formula & symmetry & case & theory & remark & result & lab value \\
\hline
vanadium niobium sulfide (VNbS4) & No. 187 & W replacing Nb, 1 in 4 & DFT-LDA & - & DOS within ~0.4 eV of E_F 0.591 states/eV per atom; spin polarization near the Fermi level -10.96 %; total magnetization of the cell 2.987 μB; maximum spin magnetic moment on a single atom 0.633 μB & - \\
hafnium oxide (HfO2) & No. 137 & neutral interstitial Hf, 24-atom cell, O-rich & SevenNet-l3i5 (machine-learned potential) & - & defect formation energy 16.4 eV & - \\
ordered ZnS0.6Te0.4 & No. 5 & - & SevenNet-0 (machine-learned potential) & - & volume 24 A^3/atom & - \\
titanium niobium aluminum carbide (TiNb4AlC2) & No. 187 & (11-20) face, 4.6 Å film & DFT (PBEsol) & - & DOS within ~0.2 eV of E_F 0.844 states/eV per atom & - \\
ordered MoS0.5Te1.5 & No. 164 & Nb replacing Mo (next to 6 Te), 1 in 12 & rev-vdW-DF2 & doubtful & total magnetization of the cell 0.183 μB; maximum spin magnetic moment on a single atom 0.031 μB & - \\
zinc selenide (ZnSe) & - & (110) face, 10.1 Å film & DFT (PBE) & - & CBM depth below vacuum 4.0 eV & electron affinity = 4.12 eV ((110) face, photoemission ionisation energy minus band gap) \\
B2 NiAl & No. 221 & neutral Ni vacancy, 32-atom cell, Al-rich & DFT (PBEsol) & - & defect formation energy -0.1 eV & - \\
lead tin selenide (PbSnSe2) & No. 166 & neutral Pb-on-Sn antisite defect, 28-atom cell, from the pure elements & DFT (PBEsol) & - & defect formation energy -0.2 eV & - \\
alpha-Mg3Bi2 & - & (11-20) face, 4.7 Å film & DFT (PBE) & - & ionization potential (IP) 4.5 eV & - \\
AlBNP & No. 160 & neutral Al-on-P antisite defect, 28-atom cell, from the pure elements & PBE+D3(BJ) & - & defect formation energy 4.1 eV & - \\
MnGeCl6 & No. 146 & - & DFT-LDA & - & maximum spin magnetic moment on a single atom 4.271 μB & - \\
FeTi2S4 & C2/m & - & RPBE & - & theoretical band gap 0.0 eV & - \\
In3PAsSb & No. 156 & (11-20) face, 4.4 Å film & DFT (PBE) & - & CBM depth below vacuum 3.6 eV & - \\
niobium vanadium molybdenum oxide (NbVMoO8) & No. 8 & F replacing O (site 5 of 8), 6.25% F & DFT (PBEsol) & doubtful & total magnetization of the cell 0.389 μB; maximum spin magnetic moment on a single atom 0.114 μB & - \\
Li-Ag compound LiAg & No. 123 & - & PBE+D3(BJ) & - & volume 15 A^3/atom & LiAg (Pm-3m): volume = 15.90 Å³/atom (diffraction) \\
lithium magnesium manganese oxide (Li2MgMn3O8) & No. 166 & - & DFT (PBEsol) & - & maximum spin magnetic moment on a single atom 2.766 μB & Li2MgMn3O8 (cation-ordered cubic spinel, P4332): ordered moment = 3 μB (powder, for Mn, 1.8 K, SQUID magnetisation isotherm up to 7 T) \\
calcium magnesium antimonide (CaMg2Sb2) & No. 164 & (10-11) face, 14.2 Å film & DFT (PBEsol) & - & CBM depth below vacuum 4.1 eV & - \\
Si3C & P-4m2 & P substituting for Si (next to 2 C), 16.7% P & r2SCAN+rVV10 & - & DOS within ~0.4 eV of E_F 0.163 states/eV per atom & - \\
rock-salt ZrN & No. 225 & (001) face, 9.1 Å film & r2SCAN meta-GGA & - & work function 1.9 eV & ZrN (Fm-3m): work function = 3.9 eV \\
WMoS2Te2 & No. 8 & - & DFT (PBEsol) & doubtful: it includes the strain energy of another functional's geometry & formation energy per atom -0.5 eV atom⁻¹ & - \\
ordered Ge0.2Si0.8 & No. 8 & Ga replacing Ge (site 1 of 2), 16.7% Ga & mBJ & - & theoretical width of the largest electronic gap close to E_F 1.131 eV; theoretical HOMO-LUMO gap 0.000 eV & Ge0.2Si0.8 (alloy, amorphous): optical gap = 1.62 eV (film, hydrogenated (a-Si1-xGex:H), glow discharge) \\
SiC & P63/mmc & - & MACE-MPA-0 (machine-learned potential) & - & volume 9 A^3/atom & SiC (R3m): volume = 10.35 Å³/atom (diffraction) \\
Ga4Al4As3Sb5 & No. 1 & neutral Ga vacancy (site 2 of 4), 32-atom cell, from the pure elements & DFT (PBEsol) & doubtful: it includes the strain energy of another functional's geometry & defect formation energy 2.6 eV & - \\
strontium silver silicide (SrAg2Si2) & No. 139 & (100) face, 6.6 Å film & DFT (PBE) & - & mean nearest-neighbour distance 2.615 Å; film thickness t from the outermost nuclear positions 4.654 Å; minimum distance between any two atoms 2.294 Å & - \\
Cs2FI & No. 127 & (100) face, 4.4 Å film & DFT (PBEsol) & - & CBM depth below vacuum 1.0 eV & - \\
ZrNb2CN2 & No. 139 & - & DFT (PBEsol) & - & formation energy per atom -1.2 eV atom⁻¹ & - \\
In2AlPAs2 & Cm & (010) surface, 4.1 Å film & PBE+D3(BJ) & - & ionization potential (IP) 5.3 eV & - \\
GeTi3O8 & C2/m & neutral Ge vacancy, 48-atom cell, from the pure elements & r2SCAN meta-GGA & - & defect formation energy 11.4 eV & - \\
titanium tungsten oxide (TiWO4) & No. 113 & (100) face, 9.6 Å film & DFT-LDA & - & Fermi-level density of states 0.368 states/eV per atom & - \\
indium gallium phosphide (InGa5P6) & No. 8 & (010) face, 17.5 Å film & HSE06@PBE & - & theoretical band gap 1.7 eV & - \\
La2CoNi & R3m & (11-20) surface, 6.0 Å film & DFT (PBE) & doubtful: the cell's symmetry or starting geometry may have kept it from a lower structure & DOS within ~0.2 eV of E_F 1.091 states/eV per atom & - \\
SiGe2N4 & No. 11 & - & DFT (PBE) & - & Ge–neighbour distance averaged over the 4 closest atoms 1.851 Å; Si–neighbour distance averaged over the 4 closest atoms 1.759 Å & - \\